* AuEuSb in P6$_{3}$/mmc, No. 194: HSE06+D3 Debye temperature 224 K
* half-Heusler LuPtBi in F-43m: HSE06+D3 Debye temperature 236 K; vs experiment: Debye temperature 190 K (cubic half-Heusler, calorimetric, specific heat)
* B$_{6}$Y in Pm-3m, No. 221: r2SCAN0 Debye temperature 729 K; vs experiment: Debye temperature 706 K (CaB6-type cubic, single crystal, calorimetric, low-temperature specific heat)
* type-I clathrate Ba$_{4}$Cu$_{3}$Ge$_{20}$: PBE0 (remark: perhaps far from converged in the k-mesh) Debye temperature 238 K; vs experiment: Debye temperature 258 K (clathrate, single crystal, single-crystal X-ray diffraction)
* rock-salt CZr: HSE06+D3 Debye temperature 754 K; vs experiment: Debye temperature 649 K (NaCl type, calorimetric)
* marcasite-type RuSb$_{2}$ in Pnnm, No. 58: B3LYP Debye temperature 365 K; vs experiment: Debye temperature 359 K (single crystal, calorimetric, specific heat)
* tiemannite (HgSe): DFT-HSE06 Debye temperature 156 K; vs experiment: Debye temperature 151 K
* rock-salt VN in Fm-3m: r2SCANh Debye temperature 871 K; vs experiment: Debye temperature 527 K (NaCl type, 298 K, diffraction, X-ray Debye-Waller factors)